We ran Tersoff (force field) on ZnO ((0001) in-plane biaxial strain of -2.4%) (remark: without LO-TO splitting) and found that its highest optical phonon frequency at Γ is 674 cm-1. Experimentally, ZnO (P63mc) has a highest zone-centre phonon of 552 cm⁻¹ (the silent B1 mode, at 10 K, by inelastic neutron scattering, on a single crystal).

When ordered YSc0.5Al0.5N2 [Cm] is calculated with PBEsol (remark: without LO-TO splitting), the highest optical phonon frequency at Γ is 620 cm-1.

We ran PBEsol on rock-salt ZrN (remark: without LO-TO splitting) and found that its highest optical phonon frequency at Γ is 501 cm-1.

When HgF2 [Fm-3m] is calculated with LDA (remark: without LO-TO splitting), the highest optical phonon frequency at Γ is 249 cm-1.

We ran PBEsol on HfSiC2 [P6_3mc] (+1.5% biaxial strain in (10-10), no Poisson relaxation) (remark: without LO-TO splitting) and found that its highest optical phonon frequency at Γ is 809 cm-1.

We ran MACE-MPA-0 (machine-learned potential) on ordered Si0.5Ge0.5 [P-6m2] (remark: without LO-TO splitting) and found that its highest optical phonon frequency at Γ is 394 cm-1. When Si0.5Ge0.5 (diamond-type random alloy, Fd-3m) is measured, the highest zone-centre phonon is 490 cm⁻¹ (film, 300 K, Raman scattering).

When cubic CaTiO3 is calculated with PBE (remark: without LO-TO splitting), the highest optical phonon frequency at Γ is 558 cm-1.

When α-GeTe [R3m] ((11-20) in-plane biaxial strain of -0.8%) is calculated with PBEsol (remark: without LO-TO splitting), the highest optical phonon frequency at Γ is 121 cm-1. Experimentally, unstrained GeTe (rhombohedral ferroelectric, R3m) has a highest zone-centre phonon of 127 cm⁻¹ (Raman scattering).

When Ga6BSi2 [P-62m] is calculated with PET-OMat-S (machine-learned potential) (remark: without LO-TO splitting), the highest optical phonon frequency at Γ is 301 cm-1.

When ordered Hf0.5Ti0.5O2 [P2_1/c] (+1% axial strain in the [100] direction) is calculated with PBEsol (remark: without LO-TO splitting), the highest optical phonon frequency at Γ is 790 cm-1.

When LuAgZnP2 [P3m1] is calculated with PBEsol (remark: without LO-TO splitting), the highest optical phonon frequency at Γ is 307 cm-1.

We ran PBE+rVV10L on cubic PbZrO3 [Pm-3m] (remark: without LO-TO splitting) and found that its highest optical phonon frequency at Γ is 537 cm-1.

We ran PBEsol on a 2D slab of MoTe2 (uniaxial Δa/a_0 = +2.4%, with a the shortest lattice vector) (remark: without LO-TO splitting) and found that its highest optical phonon frequency at Γ is 295 cm-1.

We ran PET-OMAD-S (machine-learned potential) on SrAg2Al2 [I4/mmm] (remark: without LO-TO splitting) and found that its highest optical phonon frequency at Γ is 310 cm-1.

When cubic perovskite KNiF3 (+1.6% biaxial strain in (001), no Poisson relaxation) is calculated with PBEsol (remark: doubtful; without LO-TO splitting), the highest optical phonon frequency at Γ is 455 cm-1. Experiment gives unstrained KNiF3 (cubic perovskite, Pm-3m) a highest zone-centre phonon of 458 cm⁻¹ (highest of three infrared-active f1u modes, infrared absorption).

When Ti6VC2N5 [R3m] is calculated with PET-OMat-S (machine-learned potential) (remark: without LO-TO splitting), the highest optical phonon frequency at Γ is 690 cm-1.

When wurtzite HgTe [P63mc] (+1.5% biaxial strain in the (11-20) plane) is calculated with PBE+D3(BJ) (remark: without LO-TO splitting), the highest optical phonon frequency at Γ is 132 cm-1. As measured, HgTe (zinc blende, F-43m) has a highest zone-centre phonon of 116 cm⁻¹ (film, 1.5 K, resonant Raman scattering).

When HfNbO4 [R-3m] is calculated with SevenNet-l3i5 (machine-learned potential) (remark: without LO-TO splitting), the highest optical phonon frequency at Γ is 566 cm-1.

We ran LDA on Hf2Ag [I4/mmm] ((001) in-plane biaxial strain of +3%) (remark: doubtful: differences from other cells or methods may come from unequal k-meshes, smearings or other settings; without LO-TO splitting) and found that its highest optical phonon frequency at Γ is 162 cm-1.

We ran PET-OMAD-S (machine-learned potential) on hcp Cu [P63/mmc] (+2% biaxial strain in the (0001) plane, other dimensions held) (remark: without LO-TO splitting) and found that its highest optical phonon frequency at Γ is 242 cm-1.

When Ta4Co7Ag [C2/m] is calculated with EAM (force field) (remark: without LO-TO splitting), the highest optical phonon frequency at Γ is 404 cm-1.

When BiSbSe2Te [R3m] (+2.4% biaxial strain in (0001), no Poisson relaxation) is calculated with PET-OMAD-S+D3(BJ) (machine-learned potential) (remark: without LO-TO splitting), the highest optical phonon frequency at Γ is 174 cm-1. Experiment gives unstrained BiSbSe2Te (R3m) a highest zone-centre phonon of 186.6 cm⁻¹ (5 K, polarised Raman scattering).

When TlScS2 [P6_3/mmc] ((0001) in-plane biaxial strain of +2%) is calculated with PBEsol (remark: without LO-TO splitting), the highest optical phonon frequency at Γ is 343 cm-1.

When cubic Mg2Ge is calculated with AM05 (remark: without LO-TO splitting), the highest optical phonon frequency at Γ is 268 cm-1.